When carbon dioxide (CO₂) [Ima2] ((010) biaxial strain, ε = -1%) is calculated with PBEsol, the calculated E_gap is 7.1 eV.
We ran PET-OMat-S (machine-learned potential) on NiTe2 [P63/mmc] (remark: doubtful: it includes the strain energy of another functional's geometry) and found that its ΔH_f is -0.1 eV per atom. As measured, NiTe2 (P-3m1) has a formation enthalpy of -21 kcal/mol (298 K).
We ran PBE on ordered Hg₀.₅Zn₀.₅S₀.₅Se₀.₅ [R3m] and found that its a-axis length is 4.147 angstrom, its c-axis lattice parameter is 20.32 angstrom, its crystal density is 6.206 g/cm3 and its average distance from each atom to its closest neighbor is 2.447 angstrom.
When fluorite-type Al₂Cu ((001) biaxial strain, ε = +1.5%) is calculated with PBEsol, the calculated E_gap is 0.0 eV. When unstrained Al2Cu (Al2Cu type, I4/mcm) is measured, the band gap is 0 eV (a metal, no gap).
We ran PBEsol on Ti₃MoSi₃Ge [Pm] ((001) biaxial strain, ε = -1%) and found that its cell volume per atom is 14 Å³/atom.
When Ho3Ni6Ge2 [Im-3m] is calculated with PBE, the ΔH_f is -0.6 eV per atom.
When KNaO [F-43m] is calculated with GW (G0W0@PBEsol), the calculated E_gap is 3.1 eV.
We ran PET-OMAD-S (machine-learned potential) on nickel(II) oxide (NiO) [P4₂/mmc] and found that its cell volume per atom is 10 Å³/atom. Experiment gives NiO (Fm-3m) a volume of 9.12 Å³/atom (diffraction).
We ran PBEsol on Ge₂SiN₄ [Pm] ((001)-plane biaxial strain: +3%, cell clamped out of plane) and found that its average distance from each atom to its closest neighbor is 1.816 angstrom, its smallest first-neighbour distance of nitrogen is 1.759 angstrom and its maximum distance from N to its first-shell neighbors is 1.907 angstrom.
When Al2PAs [P-4m2] is calculated with PBEsol, the G_Hill is 42.47 GPa, the VRH Young's modulus is 108.1 GPa, the elastic constant C11 is 144.6 GPa, the elastic constant C12 is 33.52 GPa and the elastic constant C13 is 60.14 GPa.
When Rb₅PH₂ [P4/mmm] is calculated with PET-OMat-S+D3(BJ) (machine-learned potential), the ΔH_f is -0.1 eV per atom.
When beta-tin silicon ((001) biaxial strain, ε = +2%) is calculated with PBEsol, the a-axis length is 4.864 angstrom, the c-axis lattice parameter is 2.598 angstrom, the crystal density is 3.035 g/cm3, the average distance from each atom to its closest neighbor is 2.517 angstrom, the smallest first-neighbour distance of silicon is 2.517 angstrom and the maximum distance from Si to its first-shell neighbors is 2.598 angstrom. As measured, unstrained Si (diamond, Fd-3m) has a density of 2.34 g/cm³ (theoretical (fully dense)).
When ordered TlInI₀.₅Cl₀.₅Br [P4mm] is calculated with PBE, the electron band mass is 0.20 m₀.
When MnRu₂NiAl₄ [Cmmm] is calculated with SevenNet-l3i5 (machine-learned potential) (remark: without LO-TO splitting), the highest optical phonon frequency at Γ is 369 1/cm.
We ran PBEsol on Ga4TeSeS2 [Amm2] and found that its relative energy E_rel (reference: Fmm2 ordering) is -8.949 meV atom⁻¹.
When a sheet of gallium(II) sulfide (GaS) (at the lattice parameters of GaSe) is calculated with r2SCAN, the ionisation energy is 6.3 eV.
We ran PET-OMat-S (machine-learned potential) on Ru₄PdNi₃Si₄ [Pm] (+1% [010] uniaxial strain) and found that its cell volume per atom is 13 Å³/atom.
When rubidium cadmium trifluoride (RbCdF₃) [Pm3̄m] is calculated with PBE, the a-axis length is 4.503 angstrom, the crystal density is 4.636 g/cm3, the average distance from each atom to its closest neighbor is 2.438 angstrom, the smallest first-neighbour distance of cadmium is 2.251 angstrom and the maximum distance from Cd to its first-shell neighbors is 2.251 angstrom. Experimentally, it has a = 4.398 Å and a density of 4.971 g/cm³ (perovskite (cubic), 298 K, X-ray).
We ran r2SCAN+rVV10 on Zr2SSe2Te [Cm] (remark: doubtful: it includes the strain energy of another functional's geometry) and found that its ΔH_f is -1.5 eV per atom.
When Mg2Cu5 [I4/mmm] (+3% biaxial strain in the (001) plane) is calculated with r2SCAN+D4, the average DOS within approximately ±0.2 eV of the Fermi level is 0.324 states/eV per atom.
We ran rigid-ion Morse (force field) on ordered Mg₀.₅Zn₀.₅GeO₃ [R3] (+0.8% [0001] uniaxial strain) and found that its E_strain is 0.567 meV atom⁻¹ and its uniaxial stress σ (positive in tension) is 2.267 GPa.
We ran vdW-DF2 on InAlO₃ [R3m] and found that its frequency of the lowest Γ-point optical mode (negative values denote imaginary frequencies) is 170.9 1/cm.
We ran r2SCAN on ordered HgSe₀.₇₅Te₀.₂₅ [P3m1] and found that its crystal density is 7.802 g/cm3, its average distance from each atom to its closest neighbor is 2.698 angstrom, its a-axis length is 4.441 angstrom, its c-axis lattice parameter is 14.54 angstrom and its average nearest-neighbor distance at the 4-coordinate Hg site is 2.723 angstrom.
When Mo₃ReS₈ [P6̄m2] is calculated with PBE+D3(BJ) (remark: doubtful), the largest single-site spin moment (m_max) is 0.186 μB.
When wurtzite Si₀.₅Ge₀.₅ [P6₃mc] is calculated with GFN1-xTB (tight binding), the longitudinal acoustic velocity (polycrystalline average) is 5.903 km/s, the transverse elastic wave velocity in the polycrystal is 3.222 km/s and the elastic-constant Debye temperature T_D is 375.4 K.
We ran r2SCAN on Bi2RuVO6 [P4/mmm] (at 4 GPa) (remark: doubtful) and found that its magnetic moment is 0.1 μB per atom.
When Zr5Al2C3 [R-3m] (+1.6% biaxial strain in the (11-20) plane) is calculated with PET-MAD-S 1.6 (machine-learned potential), the cell volume per atom is 17 Å³/atom.
We ran r2SCAN on alpha-LiH2N [I-4] (-4.5% biaxial strain in the (110) plane, other dimensions held) and found that its low-frequency dielectric constant is 6.
We ran PBE on Ba₂RuSnO₆ [P4/mmm] and found that its magnetic moment is 0.1 μB per atom.
When NiAs-type MoN [P63/mmc] (+4.5% biaxial strain in the (0001) plane) is calculated with LDA, the calculated E_gap is 0.0 eV. In the lab, unstrained MoN (P63mc) shows a band gap of 0 eV (a metal, no gap).
When BaCo₂CN [Fmmm] ((001) biaxial strain, ε = -1.5%) is calculated with MACE-MPA-0 (machine-learned potential), the cell volume per atom is 17 Å³/atom.
When Cu₂GaScO₄ [P3̄m1] is calculated with LDA, the electron band mass is 0.46 m₀.